Simulation summary

With r²SCAN, we obtain for Sm2Ti2O7 [Fd-3m] a density of 6.31 g/cm³. Calculations on Y5W6O26 [P-1] with r2SCAN+U yield a shear modulus of 34 GPa and a Young's modulus of 89 GPa. With r²SCAN, we obtain for the (100) surface of YBi2Cu3O3Se3 [Pmmn] a surface energy of 0.55 J/m2. With r²SCAN, we obtain for Ge2MoN4 [P63/mmc] a volume of 11.5 Å³/atom. Calculations on Bi3SbS6 [Pm] with r2SCAN+rVV10 yield a shear modulus of 12 GPa and a Young's modulus of 32 GPa. Calculations on Ta28Sb5Se4 [P-42m] with r²SCAN yield a magnetic moment of 0.00 μB/atom. As measured, V2O5 (Pmmn) has a volume of 12.91 Å³/atom (diffraction). Calculations on V2O5 [Fdd2] with r²SCAN yield a volume of 18.3 Å³/atom. Calculations on the (0001) face of Hf20C16Sb8I [P-3m1] with r2SCAN+rVV10 yield a work function of 5.96 eV.